First-principles data

ScNbRu<sub>4</sub> (F-43m) by GGA-PBEsol => Poisson's ratio (Hill average) 0.365, longitudinal speed of sound in a polycrystal 5.917 km/s, transverse speed of sound in a polycrystal 2.725 km/s, elastic Debye temperature 366.9 K
Mg<sub>3</sub>Pd<sub>4</sub>Zn<sub>2</sub> (P-3m1) by PET-MAD-S 1.6 (machine-learned potential) => bulk modulus 98 GPa
Ba2SnS4 (Ama2) by MACE-MPA-0 (machine-learned potential) (remark: without LO-TO splitting) => highest zone-center phonon frequency 328 cm⁻¹
CsLaTe<sub>2</sub>O<sub>8</sub> (P-3m1) by MACE-MPA-0 (machine-learned potential) => bulk modulus 17 GPa
HfAl7 (Fm-3m), on the lattice of HfGa7 by GGA-PBEsol => electron-phonon coupling constant λ 0.640, electrons' mean free path at 300 K 6.333 nm
CdSnPAs (R3m) by GGA-PBEsol => bulk modulus 56 GPa
BaS3 (Aea2), +2.4% uniaxial strain along [010] by PBEsol+D3(BJ) => computed band gap 0.97 eV [observed: BaS3 (P-421m): band gap 2.51 eV (nanostructure, diffuse reflectance)]
LaAu<sub>2</sub>Zn<sub>2</sub> (I4/mmm), +1.5% uniaxial strain along [001], other dimensions held by r2SCAN-L => density of states within about 0.2 eV of the Fermi level 0.592 states/eV per atom
La<sub>4</sub>PtIn<sub>3</sub> (Pmm2), on the lattice of La4NiIn3 by GGA-PBEsol => density of states within about 0.2 eV of the Fermi level 0.957 states/eV per atom
MgSiF<sub>6</sub> (Fm-3m) by HSE => computed band gap 9.91 eV
spinel ZnGa<sub>2</sub>O<sub>4</sub> (Fd-3m) by r²SCAN => volume 10.4 Å³ per atom
ScPtPdIn (F-43m), -3.6% biaxial strain in the (111) plane, other dimensions held by HSE => computed band gap 0.00 eV